Calculated properties

When unstrained LaH2 (Fm-3m) is measured, the volume is 15.00 Å³/atom (diffraction). Calculations on fluorite-type lanthanum dihydride (space group Fm-3m) (under biaxial strain of -1% in the (001) plane) with r2SCAN meta-GGA yield a mean atomic volume of 15 Å³ per atom. With DFT (PBEsol), we obtain for zinc-blende beryllium sulfide (space group F-43m) (-3% uniaxial deformation along [111]) a mean atomic volume of 14 Å³ per atom. Experiment gives LiAg2Al (Fm-3m) a volume of 15.74 Å³/atom (diffraction). With r2SCAN meta-GGA, we obtain for LiAg2Al (space group Fm-3m) a mean atomic volume of 16 Å³ per atom. With PET-MAD-S 1.6 (machine-learned potential), we obtain for Si2P2O (space group Cmc2_1) a mean atomic volume of 19 Å³ per atom. Calculations on W2PdB2 (space group Immm) with PET-OMat-S (machine-learned potential) yield a mean atomic volume of 12 Å³ per atom. In the lab, ZrRu (Pm-3m) at ambient pressure shows a volume of 17.16 Å³/atom (diffraction). Calculations on CsCl-type ZrRu (at 8 GPa) with PET-OMat-S (machine-learned potential) yield a mean atomic volume of 17 Å³ per atom. With DFT (PBEsol), we obtain for PbGe (space group F-43m) a mean atomic volume of 32 Å³ per atom. With r2SCAN meta-GGA, we obtain for CsAu2 (space group P6/mmm) a mean atomic volume of 33 Å³ per atom. Experiment gives LaZn (Pm-3m) a volume of 26.37 Å³/atom (diffraction). With r2SCAN meta-GGA, we obtain for CsCl-type LaZn (space group Pm-3m) a mean atomic volume of 26 Å³ per atom. With DFT (PBEsol), we obtain for PtCuAl (space group P3m1) a mean atomic volume of 14 Å³ per atom. With DFT (PBE), we obtain for discandium carbide (Sc2C) (space group R-3m) a mean atomic volume of 18 Å³ per atom. Experimentally, LaAlO3 (R-3c) at ambient pressure has a volume of 10.85 Å³/atom (diffraction). With DFT (PBEsol), we obtain for rhombohedral LaAlO3 (space group R-3c) (at 4.5 GPa) a mean atomic volume of 11 Å³ per atom. In experiments on Nb (Im-3m), the volume is 18.07 Å³/atom (diffraction). Calculations on Nb (space group Im-3m) with DFT (PBEsol) yield a mean atomic volume of 17 Å³ per atom. When unstrained Na2S (Fm-3m) is measured, the volume is 23.39 Å³/atom (diffraction). Calculations on antifluorite sodium sulfide (space group Fm-3m) (under biaxial strain of +2% in the (001) plane) with DFT (PBEsol) yield a mean atomic volume of 24 Å³ per atom. Experiment gives SrSe (Fm-3m) at ambient pressure a volume of 30.23 Å³/atom (diffraction). With PET-OMat-S (machine-learned potential), we obtain for rock-salt SrSe (space group Fm-3m) (at 2 GPa) a mean atomic volume of 30 Å³ per atom. In experiments on unstrained Ag (Fm-3m), the volume is 17.06 Å³/atom (diffraction). With r2SCAN meta-GGA, we obtain for silver (Ag) (under biaxial strain of -2% in the (001) plane) a mean atomic volume of 17 Å³ per atom.